First-principles data

At the r²SCAN level, CoNi3Pt2 (space group P-1) shows a shear modulus μ of 90 GPa and an elastic modulus (E) of 237 GPa. According to r²SCAN, Zr2TaN3 (space group I4/mmm) has a shear modulus μ of 150 GPa and an elastic modulus (E) of 383 GPa. At the r²SCAN level, Sr3Al2Si3O12 (space group Ia-3d) shows a shear modulus μ of 96 GPa and an elastic modulus (E) of 240 GPa. At the r²SCAN level, LiCu4Mg5(SO4)5F5 (space group P-1) shows a shear modulus μ of 34 GPa and an elastic modulus (E) of 86 GPa. At the LDA level, InTaO4 (space group Cmmm) shows a shear modulus μ of 82 GPa and an elastic modulus (E) of 218 GPa. At the r²SCAN level, Rb3MnRh2Sn5O16 (space group P-1) shows a shear modulus μ of 26 GPa and an elastic modulus (E) of 69 GPa. According to PBEsol, La10Al2N5 (space group P4/mmm) has a shear modulus μ of 46 GPa and an elastic modulus (E) of 115 GPa. According to r²SCAN, AcAgO3 (space group Pnma) has a shear modulus μ of 38 GPa and an elastic modulus (E) of 102 GPa. At the r2SCAN+U+rVV10 level, titanyl nitrate (space group C2/c) shows a shear modulus μ of 6 GPa and an elastic modulus (E) of 15 GPa. According to r2SCAN+U, K2Ni2C6O15 (space group R-3c) has a shear modulus μ of 18 GPa and an elastic modulus (E) of 46 GPa. According to r²SCAN, Er3Ru2Ge2Si (space group Cmcm) has a shear modulus μ of 65 GPa and an elastic modulus (E) of 165 GPa. At the PBEsol level, CsCa8Ga9Ta2Si6TeO42 (space group C2) shows a shear modulus μ of 39 GPa and an elastic modulus (E) of 104 GPa. According to r2SCAN+rVV10, Ba4AgGa5Se12 (space group P-4) has a shear modulus μ of 16 GPa and an elastic modulus (E) of 43 GPa. According to r²SCAN, triiron silicide (space group Pm-3n) has a shear modulus μ of 103 GPa and an elastic modulus (E) of 259 GPa. When Fe3Si (Fm-3m) is measured, the shear modulus is 88 GPa (experimental value quoted from Rausch and Kayser) and the Young's modulus is 228 GPa (experimental value quoted from Rausch and Kayser). According to r²SCAN, ordered In0.5Ga0.5Te (space group Pbca) has a shear modulus μ of 10 GPa and an elastic modulus (E) of 26 GPa. At the r²SCAN level, thortveitite-type magnesium pyroarsenate shows a shear modulus μ of 56 GPa and an elastic modulus (E) of 146 GPa.